LaRhIn5 (P4/mmm) was studied in DFT (PBEsol), where its lattice parameter a equals 4.663 Å, its lattice parameter c equals 7.556 Å, its density equals 8.246 g cm⁻³ and its average nearest-neighbour interatomic distance equals 2.905 Å. Experiment gives it a = 4.673, c = 7.59 Å (single crystal, single-crystal X-ray diffraction).
ordered Ga0.75Al0.25Sb0.5As0.5 (Pmm2) (biaxial ε_∥ = +1%, (100) plane) was studied in r2SCAN meta-GGA, where its lattice parameter a equals 4.165 Å, its unit-cell parameter b equals 8.458 Å, its lattice parameter c equals 11.90 Å, its density equals 4.989 g cm⁻³, its average nearest-neighbour interatomic distance equals 2.553 Å and its distance from aluminum to the closest atom in its first coordination shell equals 2.493 Å.
dimolybdenum nitride (R-3m) was studied in DFT (PBE), where its lattice parameter a equals 2.901 Å, its lattice parameter c equals 14.95 Å, its density equals 9.419 g cm⁻³, its average nearest-neighbour interatomic distance equals 2.150 Å, its distance from nitrogen to the closest atom in its first coordination shell equals 2.150 Å and its maximum first-shell N–neighbour separation r_max equals 2.150 Å. As measured, Mo2N (cubic, Fm-3m) has a density of 9.46 g/cm³ (298 K).
A two-dimensional structure of Cd2PCl was studied in DFT (PBE), where its lattice parameter a equals 4.352 Å, its average nearest-neighbour interatomic distance equals 2.566 Å, its thickness between the outermost atoms equals 3.810 Å, its distance from chlorine to the closest atom in its first coordination shell equals 2.781 Å and its maximum first-shell Cl–neighbour separation r_max equals 2.781 Å.
BiScO3 (I4/mcm) was studied in DFT (PBE), where its lattice parameter a equals 5.716 Å, its lattice parameter c equals 8.148 Å, its density equals 7.535 g cm⁻³ and its average nearest-neighbour interatomic distance equals 2.155 Å.
Ge4OS3 (Pm) (ε_[010] = -2.4%, uniaxial) was studied in rev-vdW-DF2, where its lattice parameter a equals 4.514 Å, its unit-cell parameter b equals 3.429 Å, its lattice parameter c equals 10.24 Å, its density equals 4.226 g cm⁻³, its average nearest-neighbour interatomic distance equals 2.254 Å and its distance from germanium to the closest atom in its first coordination shell equals 1.976 Å.
Within r2SCAN meta-GGA, titanium orthosilicate (C2/m) (ε_[010] = +3%, uniaxial) is found to have a lattice parameter a of 9.481 Å, a unit-cell parameter b of 3.812 Å, a lattice parameter c of 7.245 Å, a density of 3.824 g cm⁻³, an average nearest-neighbour interatomic distance of 1.804 Å and a distance from titanium to the closest atom in its first coordination shell of 1.901 Å.
Within DFT (PBEsol), ordered Zr0.125Ti0.875Si (Amm2) is found to have a lattice parameter a of 3.636 Å, a unit-cell parameter b of 14.95 Å, a lattice parameter c of 8.671 Å, a density of 4.586 g cm⁻³, an average nearest-neighbour interatomic distance of 2.593 Å and a distance from silicon to the closest atom in its first coordination shell of 2.536 Å.
Within DFT-LDA, LaBiAl2O6 (P4/mmm) is found to have a lattice parameter a of 3.736 Å, a lattice parameter c of 7.461 Å, a density of 7.938 g cm⁻³ and an average nearest-neighbour interatomic distance of 2.019 Å.
Within PBE+D3(BJ), AlPS2Te2 (C2) (biaxial ε_∥ = +1.5%, (001) plane) is found to have a lattice parameter a of 8.499 Å, a lattice parameter c of 5.988 Å, a density of 3.631 g cm⁻³, an average nearest-neighbour interatomic distance of 2.248 Å, a distance from tellurium to the closest atom in its first coordination shell of 2.469 Å and a maximum first-shell Te–neighbour separation r_max of 2.610 Å.
ordered Zr0.25Ti0.75O2 (P-4m2) was studied in DFT (PBE), where its lattice parameter a equals 3.861 Å, its lattice parameter c equals 9.993 Å, its density equals 4.045 g cm⁻³, its average nearest-neighbour interatomic distance equals 1.982 Å, its distance from zirconium to the closest atom in its first coordination shell equals 2.027 Å and its maximum first-shell Zr–neighbour separation r_max equals 2.212 Å.
HfTi4C2N3 (Imm2) (biaxial ε_∥ = +1%, (001) plane) was studied in DFT (PBE), where its lattice parameter a equals 3.118 Å, its unit-cell parameter b equals 4.383 Å, its lattice parameter c equals 15.33 Å, its density equals 6.912 g cm⁻³, its average nearest-neighbour interatomic distance equals 2.154 Å and its distance from titanium to the closest atom in its first coordination shell equals 2.116 Å.
ZrTaSiGe (Pmm2) (at 4 GPa) was studied in DFT (PBE), where its lattice parameter a equals 3.736 Å, its unit-cell parameter b equals 7.644 Å, its lattice parameter c equals 4.775 Å, its density equals 9.081 g cm⁻³, its average nearest-neighbour interatomic distance equals 2.657 Å and its distance from silicon to the closest atom in its first coordination shell equals 2.630 Å.
Within DFT (PBEsol), ordered Hf0.5Zr0.25Ti0.25O2 (R3m) is found to have a lattice parameter a of 3.535 Å, a lattice parameter c of 34.16 Å, a density of 8.409 g cm⁻³ and an average nearest-neighbour interatomic distance of 2.122 Å.
Within r2SCAN meta-GGA, ordered Zr0.5Hf0.5MoSi2 (Pmm2) (at 4 GPa) is found to have a lattice parameter a of 3.223 Å, a unit-cell parameter b of 7.940 Å, a lattice parameter c of 4.958 Å, a density of 7.510 g cm⁻³, an average nearest-neighbour interatomic distance of 2.583 Å and an average distance from the Mo site to its 12 nearest neighbors of 2.839 Å.
L12 Fe3Pt (Pm-3m) was studied in DFT (PBE), where its lattice parameter a equals 3.736 Å, its density equals 11.55 g cm⁻³ and its average nearest-neighbour interatomic distance equals 2.642 Å. Measurements on it find a = 3.727 Å (Cu3Au type (L1_2)).
Ti2Nb3N5 (P-6m2) was studied in DFT-LDA, where its lattice parameter a equals 2.897 Å, its lattice parameter c equals 13.82 Å, its density equals 7.348 g cm⁻³, its average nearest-neighbour interatomic distance equals 2.161 Å, its distance from titanium to the closest atom in its first coordination shell equals 2.126 Å and its maximum first-shell Ti–neighbour separation r_max equals 2.160 Å.
MnZnO2 (P3m1) was studied in DFT (PBEsol), where its lattice parameter a equals 3.290 Å, its lattice parameter c equals 5.328 Å, its density equals 5.065 g cm⁻³, its average nearest-neighbour interatomic distance equals 1.994 Å, its distance from manganese to the closest atom in its first coordination shell equals 2.024 Å and its maximum first-shell Mn–neighbour separation r_max equals 2.028 Å.
WC-type molybdenum mononitride (ε_[1-100] = -2%, uniaxial) was studied in DFT (PBEsol), where its lattice parameter a equals 2.806 Å, its lattice parameter c equals 2.841 Å, its density equals 9.310 g cm⁻³, its average nearest-neighbour interatomic distance equals 2.152 Å, its distance from molybdenum to the closest atom in its first coordination shell equals 2.152 Å and its maximum first-shell Mo–neighbour separation r_max equals 2.168 Å. In the lab, unstrained MoN (Bh, P-6m2) shows a = 2.87, c = 2.81 Å. In the lab, unstrained MoN (hexagonal) shows a density of 9.2 g/cm³ (298 K).
Au2O3 (Fdd2) was studied in DFT (PBEsol), where its lattice parameter a equals 10.47 Å, its unit-cell parameter b equals 12.81 Å, its lattice parameter c equals 3.910 Å, its density equals 11.19 g cm⁻³, its average nearest-neighbour interatomic distance equals 1.979 Å and its distance from oxygen to the closest atom in its first coordination shell equals 1.959 Å. Experiment gives it a = 10.52, b = 12.827, c = 3.838 Å (diffraction, on the paper's own axes) and a density of 11.33 g/cm³.
Within DFT (PBEsol), Fe6PtPd (P4/mmm) is found to have a lattice parameter a of 3.670 Å, a lattice parameter c of 7.353 Å, a density of 10.67 g cm⁻³, an average nearest-neighbour interatomic distance of 2.595 Å, a distance from platinum to the closest atom in its first coordination shell of 2.595 Å and a maximum first-shell Pt–neighbour separation r_max of 2.599 Å.
Within DFT (PBE), PtCu2 (Immm) is found to have a lattice parameter a of 2.728 Å, a unit-cell parameter b of 3.661 Å, a lattice parameter c of 7.970 Å and an average distance from the Cu site to its 12 nearest neighbors of 2.657 Å.
Within DFT (PBE), TiMoCoAl (Pmmm) is found to have a lattice parameter a of 3.205 Å, a unit-cell parameter b of 4.093 Å, a lattice parameter c of 4.284 Å, a density of 6.788 g cm⁻³, an average nearest-neighbour interatomic distance of 2.599 Å and a distance from cobalt to the closest atom in its first coordination shell of 2.599 Å.
Within PBE+D3(BJ), antimony telluride (R-3m) (at 8 GPa) is found to have a lattice parameter a of 4.045 Å, a lattice parameter c of 29.07 Å, a density of 7.574 g cm⁻³, an average nearest-neighbour interatomic distance of 2.951 Å, a distance from antimony to the closest atom in its first coordination shell of 2.930 Å and a maximum first-shell Sb–neighbour separation r_max of 3.037 Å. In experiments on Sb2Te3 (R-3m) at ambient pressure, the density is 6.57 g/cm³. In experiments on Sb2Te3 (tellurantimony, tellurobismuthite type, R-3m) at ambient pressure, a = 4.25, c = 30.4 Å.